First-principles data

Formula	Space group	Theory	Static dielectric constant ε_0	lab value
Ca(BF4)2	No. 12	r2SCAN	3.9	-
Mg2Si	No. 225	r2SCAN	19.7	static permittivity 18.8
La2O2(O2)	No. 12	r2SCAN	16.0	-
AsSe2	No. 5	r²SCAN and r²SCAN+rVV10	13.8	-
Cu2InAlSe4	No. 121	r2SCAN	11.3	-
BiSc2TaO8	No. 65	r2SCAN	28.7	-
Sr2ZnSi2O7	No. 113	r2SCAN	8.2	static permittivity 8.4 (polycrystal, microwave measurement)
Sm2O2S	No. 164	r2SCAN	13.3	-
Rb3CuO2	P21/c	r2SCAN	8.1	-
KH2PO3S	No. 8	r2SCAN	5.8	-
NaSr3TaO6	R-3c	r2SCAN	16.4	-
SrCu2S2	No. 62	r2SCAN	15.2	-
CuGaSeS	I212121	r2SCAN	10.8	-
Ag2AlF5	Immm	r2SCAN	6.8	-
CaAgSb	No. 62	r2SCAN	20.3	-
Ba2HfTiN4	No. 99	r2SCAN	29.4	-